Simulation summary

CAM-B3LYP run on CsMg4SbP2 (P4/mmm) finished: calculated Eg = 4.3 eV
GW (G₀W₀@PBEsol) run on Na2NiO3 (C2/m) finished: calculated Eg = 1.7 eV
hybrid DFT (HSE06) run on Ni5PdSi3 (Amm2) finished: calculated Eg = 0.0 eV
HSE12 run on silver indium telluride (I-42d), at a pressure of 3 GPa finished: calculated Eg = 1.4 eV; vs lab value: AgInTe2 (I-42d) at ambient pressure: band gap = 0.95 eV (300 K, thermal gap)
HSE12 run on Re3Ir (Pm-3m), +2% (001) biaxial strain, out-of-plane dimension fixed finished: calculated Eg = 0.0 eV
optB88-vdW run on C11b Cr2Al (I4/mmm) finished: calculated Eg = 0.0 eV
r2SCANh run on orthorhombic tin selenide (Pnma), -0.75% uniaxial strain parallel to [001] finished: calculated Eg = 1.3 eV; vs lab value: unstrained SnSe (Pnma): band gap = 0.9 eV (approximate)
vdW-DF2 run on As (Pm-3m) finished: calculated Eg = 0.0 eV; vs lab value: As (amorphous): band gap = 1.18 eV (300 K)
optB88-vdW run on Ti2IrAl5 (C2/m) finished: calculated Eg = 0.0 eV
HISS+SOC run on Ba2IrO4 (I4/mmm), +2% biaxial strain in the (001) plane, other dimensions held finished: calculated Eg = 0.0 eV; vs lab value: Ba2IrO4 (I4/mmm): band gap = 0.11 eV (film, 295 K, optical absorption edge)
HSE06+D3 run on N (C2/m), at 1 GPa finished: calculated Eg = 9.2 eV; vs lab value: N2 (Pa-3): optical gap = 8.5 eV (film, 6 K, VUV absorption)
hybrid DFT (HSE06) run on Rh4CuAl5 (P4/mmm), biaxial ε∥ = -2.4%, (001) plane finished: calculated Eg = 0.0 eV
r2SCAN50 run on 3R-molybdenum disulfide (R3m), applied [1-100]–[0001] shear of +4.5% finished: calculated Eg = 3.6 eV
DFT (r2SCAN) run on Ti5Ni3Pd3Al (Imm2), at a pressure of 3 GPa finished: calculated Eg = 0.0 eV
vdW-DF-cx run on BaCoBi2 (Cmcm), spins ferromagnetic finished: calculated Eg = 0.0 eV
DFT (r2SCAN) run on SrMg5 (P6/mmm) finished: calculated Eg = 0.0 eV